Computed values

## zinc-blende Si0.5Ge0.5 [F-43m, No. 216], pressure: 3 GPa
WC results
volume per atom: 21.0 Å³/atom

## silver hexathiohypodiphosphate (Ag2PS3) [Imm2, No. 44]
MACE-MPA-0 (machine-learned potential) results
arithmetic mean of the Voigt and Reuss shear moduli: 13.13 GPa
E_VRH: 36.33 GPa
ν (Hill average): 0.384
speed of sound (longitudinal, polycrystalline): 3.988 km/s
transverse sound velocity v_t of the polycrystalline aggregate: 1.734 km/s
Debye temperature (elastic): 208.9 K

## As2GaN3 [P3m1, No. 156]
HSE06 hybrid DFT results
remark: doubtful: it relaxed to a cell whose proportions differ from the given one's by over 8%
calculated smallest direct gap: 1.413 eV

## V6Mo3TiCr2 [Immm, No. 71]
HSE06 hybrid DFT results
electronic DOS in a window of about ±0.4 eV centered on the Fermi energy: 0.785 states/eV per atom
mixing energy relative to V2MoCr and V2MoTi in the Fm-3m structure: -8.717 meV/atom

## AuCu3Zn4 [P4/mmm, No. 123]
PET-OMat-S (machine-learned potential) results
arithmetic mean of the Voigt and Reuss shear moduli: 27.34 GPa
E_VRH: 75.81 GPa
C11: 144.8 GPa
C12: 81.11 GPa
C13: 108.4 GPa
C33: 116.8 GPa

## dimanganese boride (Mn2B) [I4/mcm, No. 140], (100) biaxial strain, ε = +1%
MACE-MPA-0 (machine-learned potential) results
softest optical mode frequency at q = 0 (negative if unstable): 109.3 1/cm

## BeCdSn2Sb2As2 [Fmm2]
revTPSS results
calculated energy gap: 0.00 eV

## Ti5Ru3 [P4/mmm]
HISS results
electronic DOS in a window of about ±0.2 eV centered on the Fermi energy: 0.490 states/eV per atom

## zirconium monosulfide (ZrS) [P4/nmm, No. 129], +2% biaxial strain in (001), no Poisson relaxation
r2SCAN meta-GGA results
strain energy: 15.61 meV/atom
⟨σ_∥⟩ (tension positive): 6.548 GPa

## CuCd2InS4 [I-42m]
HSE06 hybrid DFT results
remark: without LO-TO splitting
highest optical phonon frequency at Γ: 314 1/cm

## LiNbO3-type magnesium titanate [R3c, No. 161]
DFT-LDA results
electron effective mass m*: 1.84 m_e

## In2SbSe [P4/mmm]
WC results
remark: doubtful
average electron speed at the Fermi level: 9.757 10⁵ m/s

## FeCoPt2 [P4/mmm, No. 123]
DFT (PBEsol) results
volume per atom: 13.2 Å³/atom

## HfNb4 [C2/m, No. 12]
DFT (PBEsol) results
softest optical mode frequency at q = 0 (negative if unstable): 60.35 1/cm

## Sc2SnSb [R-3m]
DFT-LDA results
softest optical mode frequency at q = 0 (negative if unstable): 112.5 1/cm

## Zr2Ti2Pd3PtSi4 [Fmm2, No. 42]
r²SCAN+D3(BJ) results
volume per atom: 17.5 Å³/atom

## w-BN [P63mc], -1% biaxial strain in the (11-20) plane
DFT (PBEsol) results
volume per atom: 5.8 Å³/atom
experiment: unstrained BN (F-43m): volume 5.91 Å³/atom (diffraction)

## potassium hydrosulfide (KHS) [Cmcm, No. 63]
mBJ results
calculated smallest direct gap: 5.341 eV

## Y4LiZn [P4/mmm, No. 123]
DFT-LDA results
ΔH_f: -0.07 eV atom⁻¹

## Cd4SeS2Te [Pm, No. 6]
PET-OMat-S+D3(BJ) (machine-learned potential) results
arithmetic mean of the Voigt and Reuss shear moduli: 13.36 GPa
E_VRH: 36.86 GPa
Γ-point frequency of the computational cell's topmost phonon branch: 270.3 1/cm
mixing energy relative to Cd4Se3Te and Cd4S3Te in the Pm structure: -3.131 meV/atom
ν (Hill average): 0.379
speed of sound (longitudinal, polycrystalline): 3.605 km/s

## YCuSe2 [R-3m, No. 166]
PBEsol+U results
electron effective mass m*: 0.64 m_e

## CdSc3C [Pm-3m, No. 221]
DFT (PBEsol) results
ΔH_f: -0.50 eV atom⁻¹

## Ba2MnO2Cl2 [I4/mmm, No. 139]
rVV10 results
remark: not the ground state
calculated energy gap: 0.00 eV

## CuTeF6 [Fm-3m, No. 225]
DFT (PBEsol) results
electronic DOS in a window of about ±0.2 eV centered on the Fermi energy: 0.201 states/eV per atom
arithmetic mean of the Voigt and Reuss shear moduli: 22.95 GPa
E_VRH: 62.57 GPa
C11: 142.3 GPa
C12: 42.96 GPa
C44: 12.88 GPa

## Li2TiN2 [P-3m1]
HSE06 hybrid DFT results
calculated energy gap: 1.90 eV

## BaBiS3 [Imma, No. 74]
DFT (PBEsol) results
softest optical mode frequency at q = 0 (negative if unstable): -60.99 1/cm

## MgZn3S2Te2 [Amm2]
PBEsol+D3(BJ) results
bulk elastic modulus: 61 GPa

## Cu2Si [Immm]
DFT-LDA results
calculated energy gap: 0.00 eV

## Na2MgHfTe4 [P2/m, No. 10]
HISS results
calculated smallest direct gap: 1.190 eV
hole effective mass m_h* harmonically averaged over directions: 0.325 m_e

## Zr2AlSb3 [P-4m2]
DFT (PBEsol) results
electronic DOS in a window of about ±0.2 eV centered on the Fermi energy: 0.368 states/eV per atom
arithmetic mean of the Voigt and Reuss shear moduli: 69.60 GPa
E_VRH: 169.8 GPa
C11: 176.8 GPa
C12: 68.84 GPa
C13: 56.96 GPa

## ZrSe [P4/nmm]
PET-OMAD-S (machine-learned potential) results
Γ-point frequency of the computational cell's topmost phonon branch: 225.7 1/cm

## LaY3 [P-6m2, No. 187]
HSEsol results
volume per atom: 33.8 Å³/atom